{"formula": "FeNbF6", "sg": "Fm-3m", "xc": "PBEsol", "volume [Å³ per atom]": 15.9, "lab value": "FeNbF6 (R-3): volume 14.92 Å³/atom (diffraction)"}
{"formula": "Au2P2Se3S", "sg": "P1", "xc": "HSE06+D3(BJ)", "volume [Å³ per atom]": 21.7}
{"formula": "NbWNiAl3", "sg": "R3m", "xc": "PBEsol", "volume [Å³ per atom]": 14.0}
{"formula": "L10 VPt", "case": "[001] axis strained uniaxially by +2%", "xc": "PET-OMat-S (machine-learned potential)", "volume [Å³ per atom]": 14.4, "lab value": "unstrained VPt (P4/mmm): volume 14.08 Å³/atom (diffraction)"}
{"formula": "Li2Ga2Se3S", "sg": "C2", "xc": "WC", "volume [Å³ per atom]": 22.5}
{"formula": "MgMnNi4Au2N2", "sg": "I4/mmm", "case": "-1% biaxial strain in the (100) plane", "xc": "HSE06", "remark": "not the ground state; doubtful", "volume [Å³ per atom]": 11.9}
{"formula": "Cd3PClI2", "sg": "#6", "xc": "PET-MAD-S 1.6+D3(BJ) (machine-learned potential)", "volume [Å³ per atom]": 33.5}
{"formula": "gamma-TiCu", "sg": "P4/nmm", "xc": "optB88-vdW", "volume [Å³ per atom]": 14.3, "lab value": "volume 14.22 Å³/atom (diffraction)"}
{"formula": "RbK4CuSb2", "sg": "#166", "xc": "PBEsol+D4+SOC", "volume [Å³ per atom]": 34.6}
{"formula": "InGa5P3Sb3", "sg": "#156", "case": "at a pressure of 3 GPa", "xc": "GAM", "volume [Å³ per atom]": 25.5}
{"formula": "Zr3WSi2", "sg": "Fmm2", "xc": "PBEsol", "volume [Å³ per atom]": 17.4}
{"formula": "InBSb2", "sg": "#115", "case": "[001] axis strained uniaxially by +1.6%", "xc": "PBEsol", "volume [Å³ per atom]": 25.5}
{"formula": "Cs2SeI4", "sg": "#139", "case": "(001)-plane biaxial strain: -2.4%", "xc": "WC", "volume [Å³ per atom]": 48.4}
{"formula": "Zr6CuSn", "sg": "Pm-3", "xc": "HSE06", "volume [Å³ per atom]": 21.2}
{"formula": "AgLiCdO2", "sg": "#156", "xc": "MS-PBEl", "volume [Å³ per atom]": 13.5}
{"formula": "Mg6GaSn", "sg": "#38", "xc": "r2SCAN+SOC", "volume [Å³ per atom]": 21.6}